Simulation summary

NaCl-type CdS(1 1 0), 9.5 Å thin film; LDA (remark: doubtful: it includes the strain energy of another functional's geometry); surface energy per unit area 0.86 J m⁻²
GaN(10-10), 11.2 Å thin film; r²SCAN+D3(BJ); electron affinity 4.09 eV; vs experiment: electron affinity 4.06 eV ((10-10) face, scanning tunnelling spectroscopy in vacuum)
Mg3SbAsP4 (space group P-43m); PBE; theoretical band gap E_g 0.00 eV
trigonal Ge3Si2Sn (space group P3m1, trigonal), bismuth dopant on a tin site, substituted fraction x = 1/4; PBE; density of states N(E) averaged over approximately E_F ± 0.4 eV 0.162 states/eV per atom